Computed values

VMoN2 [P-3m1], Ti substituting for Mo (site 2 of 2), 1 in 8 by DFT-PBE -> a-axis length 5.621 Å, unit-cell parameter c 5.485 Å, ⟨dNN⟩ (dopant site, 6-fold coordination) 2.091 Å, lattice volume change on a per-atom basis -0.311 %
InGa3Sb4 [#160] by DFT-PBE -> a-axis length 4.472 Å, unit-cell parameter c 43.84 Å
TaNbN [#157], Sb substitutional on Ta (Sb_Ta), doped with 16.7% antimony by DFT (r2SCAN) -> a-axis length 5.355 Å, unit-cell parameter c 5.009 Å, ⟨dNN⟩ (dopant site, 3-fold coordination) 2.569 Å, lattice volume change on a per-atom basis 2.874 %
D03 Mg3La, Ca substitutional on La (Ca_La), 1 in every 8 substituted by DFT-PBEsol -> a-axis length 7.426 Å, ⟨dNN⟩ (dopant site, 8-fold coordination) 3.176 Å, lattice volume change on a per-atom basis -0.011 %
TiTaC [Imma], Nb substituting for Ti, 1 in 8 by DFT-PBEsol -> a-axis length 6.280 Å, b-axis lattice constant 6.285 Å, unit-cell parameter c 8.046 Å, ⟨dNN⟩ (dopant site, 3-fold coordination) 2.176 Å, lattice volume change on a per-atom basis 0.300 %
cadmium monoxide [#225] by DFT (r2SCAN) -> a-axis length 4.706 Å, crystallographic density Dx 8.184 g/cm3, average distance from each atom to its closest neighbor 2.353 Å, shortest interatomic distance 2.353 Å [experimental value: a = 4.71 Å (NaCl type), density 8.2 g/cm³ (rock-salt)]
Ru2RhCoAl4 [#65] by DFT-PBEsol -> a-axis length 5.880 Å, b-axis lattice constant 11.77 Å, unit-cell parameter c 2.944 Å, crystallographic density Dx 7.693 g/cm3, average distance from each atom to its closest neighbor 2.528 Å, mean Co–neighbor distance (14 nearest neighbors) 2.700 Å
zinc-blende gallium mononitride by DFT-PBEsol -> a-axis length 4.499 Å [experimental value: a = 4.5 Å (cubic)]
ZrGa2-type TiAl2 by DFT-PBE -> a-axis length 3.933 Å, b-axis lattice constant 12.15 Å, unit-cell parameter c 4.009 Å, crystallographic density Dx 3.529 g/cm3, average distance from each atom to its closest neighbor 2.732 Å, shortest interatomic distance 2.718 Å [experimental value: a = 3.959, b = 12.094 Å (diffraction, on the paper's own axes); TiAl2 (I41/amd): density 3.512 g/cm³ (X-ray density)]
Sn2GeSi3N8 [#6] by DFT-PBE -> a-axis length 8.103 Å, b-axis lattice constant 3.112 Å, unit-cell parameter c 8.178 Å
ScGe2SbTe5 [#156], Tl substitutional on Ge (Tl_Ge) (site 1 of 2), doped with 25% thallium by rev-vdW-DF2 -> a-axis length 4.200 Å, unit-cell parameter c 17.61 Å, ⟨dNN⟩ (dopant site, 6-fold coordination) 3.359 Å, lattice volume change on a per-atom basis 2.538 %
CuAu-I-type Ga2AsSb by DFT-PBE -> a-axis length 4.236 Å, unit-cell parameter c 6.000 Å
Ge2SiN4 [#122], B substitutional on Si (B_Si), 1 in every 4 substituted by DFT (r2SCAN) -> a-axis length 6.685 Å, unit-cell parameter c 6.534 Å, ⟨dNN⟩ (dopant site, 4-fold coordination) 1.597 Å, lattice volume change on a per-atom basis -2.394 %
Fe3Sn [#225], Pb substitutional on Sn (Pb_Sn), 1 in every 8 substituted by DFT-PBEsol -> a-axis length 5.930 Å, ⟨dNN⟩ (dopant site, 8-fold coordination) 2.600 Å, lattice volume change on a per-atom basis 0.742 %
stannite Cu2CdSnS4 [I-42m], P substituting for S, 1 in 16 by DFT (r2SCAN) -> a-axis length 5.567 Å, unit-cell parameter c 10.95 Å, ⟨dNN⟩ (dopant site, 4-fold coordination) 2.359 Å, lattice volume change on a per-atom basis 0.106 %
YAuPb [F-43m] by DFT (r2SCAN) -> a-axis length 6.798 Å [experimental value: a = 6.729 Å (quoted from the structure study of Marazza et al.)]
Ba3Hf2SnO9 [#123], Y substitutional on Ba (Y_Ba) (site 2 of 2), 1 in every 6 substituted by DFT-PBEsol -> a-axis length 4.137 Å, unit-cell parameter c 12.51 Å, ⟨dNN⟩ (dopant site, 12-fold coordination) 2.821 Å, lattice volume change on a per-atom basis 0.687 %
hexagonal close-packed yttrium, substitutional La (La_Y), 1 in every 36 substituted by DFT-PBEsol -> a-axis length 3.600 Å, unit-cell parameter c 5.581 Å, ⟨dNN⟩ (dopant site, 12-fold coordination) 3.559 Å, lattice volume change on a per-atom basis 0.368 %
TaNbMo2P4 [#38] by DFT (r2SCAN) -> a-axis length 3.277 Å, b-axis lattice constant 6.490 Å, unit-cell parameter c 11.39 Å
Rb3NbO8 [#121] by DFT-PBE -> a-axis length 7.176 Å, unit-cell parameter c 8.268 Å [experimental value: a = 7.061, c = 8.063 Å (single crystal, single-crystal X-ray diffraction)]
TaNb3P4 [#5] by DFT-PBEsol -> a-axis length 4.692 Å, b-axis lattice constant 11.28 Å, unit-cell parameter c 4.692 Å
BaGa2As2 [#14] by DFT-PBE -> a-axis length 7.625 Å, b-axis lattice constant 10.12 Å, unit-cell parameter c 7.719 Å, crystallographic density Dx 5.274 g/cm3, average distance from each atom to its closest neighbor 2.701 Å, β (conventional cell) 115.6 deg [experimental value: a = 7.495 Å (single crystal, single-crystal X-ray diffraction, on the paper's own axes); BaGa2As2 (phase not stated): density 5.53 g/cm³ (200 K, calculated from X-ray cell)]
Sn3Si4Ge7 [#160] by DFT-PBE -> a-axis length 4.145 Å, unit-cell parameter c 71.20 Å
rhombohedral lanthanum aluminium oxide by DFT-PBEsol -> a-axis length 5.353 Å, unit-cell parameter c 13.04 Å, crystallographic density Dx 6.583 g/cm3, average distance from each atom to its closest neighbor 2.016 Å, mean La–neighbor distance (12 nearest neighbors) 2.675 Å [experimental value: a = 3.79 Å (pseudo-cubic perovskite, single crystal, pseudo-cubic lattice parameter), density 6.532 g/cm³ (perovskite, from unit-cell volume)]